Crystal	Space group	System	measured	Functional	Remark	Result
MoWCoNi	P4/mmm	2 + 2 superlattice	-	r2SCAN meta-GGA	doubtful	volume 13.1 Å³/atom
Ti2CuZn3	R-3m, no. 166	-	-	r2SCAN meta-GGA	-	computed band gap 0.00 eV
Ti2CoAl2	I4mm, no. 107	-	-	DFT (PBEsol)	-	density of states within about 0.4 eV of the Fermi level 0.807 states/eV per atom
SiP	-	two-dimensional (2D) nanosheet, double layer, 180° relative rotation, P facing a hollow of the other layer	-	rVV10	-	electron affinity 4.59 eV
BaSi2	P6/mmm, no. 191	-	volume = 26.87 Å³/atom (diffraction)	DFT-LDA	-	volume 23.7 Å³/atom
AgInSeTe	R3m, no. 160	-	-	MS-PBEl	-	density of states within about 0.4 eV of the Fermi level 0.269 states/eV per atom
Pd2AgZn	P4/mmm, no. 123	-	-	HSE12s	-	density of states within about 0.4 eV of the Fermi level 0.194 states/eV per atom
TiNbC	P-3m1	2 + 2 superlattice	-	r2SCAN meta-GGA	-	density 6.188 g/cm³; mean distance to the nearest neighbour 2.150 Å; lattice constant a 3.094 Å; lattice constant c 9.891 Å; mean distance from Ti to its 3 nearest neighbours 2.133 Å; mean distance from Nb to its 3 nearest neighbours 2.186 Å
Pt5Pb	Cmmm, no. 65	-	-	PET-OMat-S (machine-learned potential)	-	elastic Debye temperature 134.8 K
Ba8PbGeP2	P4/mmm, no. 123	(2+2) SL	-	DFT (PBEsol)	-	computed band gap 0.00 eV
Y4C2SeS	R3m, no. 160	(1+1) SL	-	HSE06 hybrid DFT	-	density 5.221 g/cm³; mean distance to the nearest neighbour 2.607 Å; lattice constant a 3.693 Å; lattice constant c 39.63 Å; mean distance from S to its 6 nearest neighbours 2.859 Å; mean distance from Se to its 6 nearest neighbours 2.936 Å
VZnAlGa	Pmm2, no. 25	(2+2) SL	-	r2SCAN meta-GGA	-	density 6.233 g/cm³; mean distance to the nearest neighbour 2.585 Å; lattice constant a 3.649 Å; lattice constant b 3.661 Å; lattice constant c 8.497 Å; mean distance from Ga to its 12 nearest neighbours 2.737 Å
Sn2CdGeSeSTe2	Pm, no. 6	(1+1) SL	-	HSE06 hybrid DFT	-	density of states within about 0.4 eV of the Fermi level 0.115 states/eV per atom
BGe2As	I-42d	-	-	PET-MAD-S 1.6 (machine-learned potential)	-	volume 17.8 Å³/atom
Ta2NiRh	Pmm2, no. 25	(1+1) SL	-	r2SCAN meta-GGA	-	density of states within about 0.4 eV of the Fermi level 0.880 states/eV per atom
Y3TiO	Pm-3m, no. 221	-	-	r2SCAN meta-GGA	-	density of states within about 0.4 eV of the Fermi level 0.852 states/eV per atom; spin polarisation near the Fermi level -6.92 %